First-principles data

1. cubic BeSe2 (Pa-3): r²SCAN (remark: without LO-TO splitting) ω_max(Γ) 310 1/cm
2. tetragonal InRhSc4 (P4/mmm): GGA-PBEsol (remark: without LO-TO splitting) ω_max(Γ) 242 1/cm
3. rhombohedral AlGa2InO6 (R-3): r²SCAN+D3(BJ)-ATM (remark: without LO-TO splitting) ω_max(Γ) 706 1/cm
4. rhombohedral Bi2Te3, [11-20] axis strained by +3%, remaining dimensions unchanged: rev-vdW-DF2 (remark: without LO-TO splitting) ω_max(Γ) 134 1/cm [expt.: unstrained Bi2Te3 (tetradymite, R-3m): highest zone-centre phonon = 134 cm⁻¹ (Raman spectroscopy)]